Computed values

The (1 1 0) facet of Ca2Pd6B (space group Fm-3m) was studied in DFT (r2SCAN), where its workfunction equals 3.8 eV.

Within DFT (r2SCAN), the (10-13) surface of MgHf2N3 (space group P-3m1) is found to have a workfunction of 2.9 eV.

Within DFT (r2SCAN), the (2 0 1) facet of Hf3As2 (space group Pnma) is found to have a workfunction of 3.8 eV.

Within DFT (r2SCAN), the (3 0 1) facet of ScNi4As2 (space group P4_2/mnm) (NM calculation) is found to have a workfunction of 4.3 eV.

The (01-12) facet of MnCu3P2 (space group R-3m) was studied in DFT (r2SCAN), where its workfunction equals 4.9 eV.

Within DFT (r2SCAN), the (1 0 0) facet of Pd2AuAl (space group P4/mbm) is found to have a workfunction of 4.2 eV.

The (1 1 2) facet of Ac3Cu4Si4 (space group P-4m2) was studied in DFT (r2SCAN), where its workfunction equals 3.3 eV.

The (20-1) surface of Pd16B3 (space group C2/c) was studied in DFT (r2SCAN), where its workfunction equals 4.6 eV.

Within DFT (r2SCAN), the (10-10) facet of Mo2GaN (space group P6_3/mmc) is found to have a workfunction of 4.6 eV.

The (30-31) facet of Y2AgSi3 (space group P6/mmm) was studied in DFT (r2SCAN), where its workfunction equals 3.6 eV.

Within DFT (r2SCAN), the (11-22) surface of Mg2Cu3Si (space group P63/mmc) is found to have a workfunction of 4.2 eV.

Within DFT (r2SCAN), the (1 2 0) facet of ordered CuSe0.5S0.5 (space group Pna2_1) is found to have a workfunction of 5.9 eV.

Experimentally, the (100) surface of Ag (Fm-3m) has a work function of 4.43 eV (fcc, (100) face, UPS). Within DFT (r2SCAN), the (1 0 0) facet of 3C-Ag is found to have a workfunction of 4.2 eV.

The (3 1 0) facet of VMo2Si6 (space group Immm) was studied in DFT (r2SCAN), where its workfunction equals 4.0 eV.

Within DFT (r2SCAN), the (113) surface of TiW7 (space group P4/mmm) is found to have a workfunction of 4.4 eV.

Within DFT-PBEsol, the (01-12) facet of TiNi3Zn4 (space group R-3m) (NM calculation) is found to have a workfunction of 4.5 eV.

The (0 0 1) facet of CsKYSc8Zr5N16 (space group P2/m) was studied in DFT (r2SCAN), where its workfunction equals 2.2 eV.

The (0001) facet of Sb4Te (space group R-3m) was studied in r2SCAN+D4, where its workfunction equals 5.1 eV.

The (10-10) surface of La2NS (space group P63/mmc) was studied in DFT (r2SCAN), where its workfunction equals 2.3 eV.

The (10-12) facet of Mg2ZrN2 (space group P-3m1) was studied in r2SCAN+rVV10, where its workfunction equals 2.8 eV.

Within DFT (r2SCAN), the (0001) facet of Re2Pd3 (space group R-3m) is found to have a workfunction of 4.2 eV.

The (1 0 0) facet of Zr2Ti3N6 (space group Cmmm) was studied in DFT (r2SCAN), where its workfunction equals 3.0 eV.

The (0 0 1) facet of SrHfZrOs3PtAl2 (space group Pmmn) was studied in DFT-PBEsol, where its workfunction equals 2.6 eV.

The (110) surface of Li4YbMg4 (space group I4/mmm) was studied in DFT (r2SCAN), where its workfunction equals 3.2 eV.

The (2 1 1) facet of KNi2P4 (space group I4/mmm) (NM calculation) was studied in DFT-PBEsol, where its workfunction equals 4.1 eV.

The (1 1 0) facet of Mg2CoGa2 (space group I4/mmm) was studied in DFT (r2SCAN), where its workfunction equals 3.8 eV.

Within DFT (r2SCAN), the (1 0 1) facet of Ce2Ni4Al3 (space group Cmce) (NM calculation) is found to have a workfunction of 3.9 eV.

The (1 1 0) facet of Au4Al3 (space group I4/mmm) was studied in DFT (r2SCAN), where its workfunction equals 4.7 eV.

The (1 0 3) facet of Ni6RuZn (space group I4_1/amd) was studied in DFT (r2SCAN), where its workfunction equals 4.8 eV.

The (1 0 0) facet of Zr6CuAu2 (space group Fmmm) was studied in DFT-PBEsol, where its workfunction equals 3.8 eV.

Within DFT (r2SCAN), the (310) surface of Sm4Re3Al5 (space group C2221) is found to have a workfunction of 3.6 eV.

Within DFT (r2SCAN), the (01-12) facet of hR24-WB3 is found to have a workfunction of 5.4 eV.